DFT results

When Cr₄Na₃F₁₂ (space group R3̄) is calculated with r2SCAN+U, the mean atomic volume is 13.1 A^3/atom.
When Cu₂LiNaS₂ (space group Pmc2₁) is calculated with r²SCAN, the mean atomic volume is 19.4 A^3/atom.
We ran vdW-DF3-opt2 on CdI2-type PtO₂ and found that its mean atomic volume is 11.7 A^3/atom.
We ran r²SCAN on Na₂O₂ (space group Pnma) and found that its mean atomic volume is 12.2 A^3/atom. In the lab, Na2O2 (P-62m) shows a volume of 12.40 Å³/atom (diffraction).
We ran r²SCAN on Pb₂Tl₂Mg₉ (space group P4/mmm) and found that its mean atomic volume is 25.1 A^3/atom.
When VCl₄ (space group I222) is calculated with r2SCAN+U+rVV10, the mean atomic volume is 28.0 A^3/atom.
When TiFe₂O₄ (space group Imma) is calculated with r2SCAN+rVV10, the mean atomic volume is 10.7 A^3/atom. Measurements on TiFe2O4 (Fd-3m) find a volume of 11.14 Å³/atom (diffraction).
When MnCs₂BrCl₄ (space group P4/mmm) is calculated with r2SCAN+U+rVV10, the mean atomic volume is 34.1 A^3/atom.
We ran r2SCAN+rVV10 on MnS (space group P3̄m1) and found that its mean atomic volume is 20.0 A^3/atom. As measured, MnS (F-43m) has a volume of 21.95 Å³/atom (diffraction).
We ran r²SCAN on Ti₂LuLiO₆ (space group R3) and found that its mean atomic volume is 10.8 A^3/atom.
When Co8H (space group R-3m) is calculated with r²SCAN, the mean atomic volume is 9.9 A^3/atom.
When perovskite UKO₃ is calculated with r2SCAN+U, the mean atomic volume is 16.0 A^3/atom.
When full-Heusler MnPd₂Sb is calculated with r²SCAN, the mean atomic volume is 16.7 A^3/atom. Measurements on MnPd2Sb (Fm-3m) find a volume of 16.48 Å³/atom (diffraction).
When V₃Mn₂O₈ (space group R3̄) is calculated with r2SCAN+U, the mean atomic volume is 11.4 A^3/atom.
When BiTb₃O₆ (space group R3) is calculated with r²SCAN, the mean atomic volume is 15.2 A^3/atom.
We ran r2SCAN+rVV10 on Cs3TeI (space group Pm-3m) and found that its mean atomic volume is 74.3 A^3/atom.